Simulation summary

With r2SCAN+D3, we obtain for Na2In2GeSe6 in Cc a lattice constant a of 12.722 Å, a lattice constant b of 8.081 Å, a lattice constant c of 12.824 Å and a cell angle β of 108.93 degrees.

Calculations on rock-salt CaS with OFR2 (remark: without LO-TO splitting) yield a highest zone-center phonon of 235 cm-1. Experiment gives it a highest zone-centre phonon of 229 cm⁻¹ (single crystal, infrared reflection).